Heusler Co2FeGe (Fm-3m): calculated and measured properties

Net moment
- calculated, PBEsol+SOC: 1.365 μB/atom
- calculated, mBEEF: 1.5 μB/atom
- calculated, BEEF-vdW: 1.452 μB/atom
- calculated, MS2: 1.492 μB/atom
- calculated, r2SCAN: 1.5 μB/atom
- calculated, PBE0: 1.5 μB/atom
- calculated, rMGGAC: 1.5 μB/atom
- calculated, OFR2: 1.454 μB/atom
- calculated, TM: 1.458 μB/atom
- calculated, LDA: 1.26 μB/atom
- calculated, MS0: 1.5 μB/atom
- calculated, PBEsol: 1.351 μB/atom
- calculated, HSE06: 1.5 μB/atom
- calculated, PBE: 1.402 μB/atom
- lab: 1.43 μB (saturation moment per atom, L2_1)

Lattice constant a
- calculated, HSE06+D3: 5.648 Å
- calculated, r2SCAN+rVV10: 5.686 Å
- calculated, r2SCAN: 5.703 Å
- calculated, LDA: 5.579 Å
- calculated, rVV10: 5.766 Å
- calculated, BEEF-vdW: 5.771 Å
- calculated, vdW-DF2: 5.889 Å
- calculated, RPBE: 5.794 Å
- calculated, PBE: 5.736 Å
- calculated, PBE0: 5.715 Å
- calculated, HSE06: 5.718 Å
- calculated, vdW-DF-cx: 5.664 Å
- calculated, PBEsol: 5.65 Å
- calculated, optB86b-vdW: 5.691 Å
- lab: 5.738 Å
- lab: 5.743 Å (powder X-ray diffraction)

Formation energy
- calculated, r2SCAN: -0.209 eV/atom
- calculated, HSE06: -0.365 eV/atom
- calculated, PBE: -0.156 eV/atom
- calculated, PET-OMATPES (a learned potential that was trained on r2SCAN), at its own relaxed structure and not DFT's: -0.225 eV/atom
- calculated, revPBE: -0.152 eV/atom
- calculated, PET-OMat-S (machine-learned potential): -0.167 eV/atom
- calculated, revPBE+D3: -0.242 eV/atom
- calculated, PBE0: -0.31 eV/atom
- calculated, r2SCAN+D3: -0.231 eV/atom
- calculated, LAK: -0.141 eV/atom
- calculated, r2SCAN+D4: -0.223 eV/atom
- calculated, PBEsol: -0.185 eV/atom
- calculated, LDA: -0.173 eV/atom
- calculated, MACE-MPA-0 (machine-learned potential): -0.163 eV/atom
- lab: -46.39 kJ/mol, or -0.1202 eV/atom (formation enthalpy, powder, 298 K, high-temperature direct synthesis calorimetry)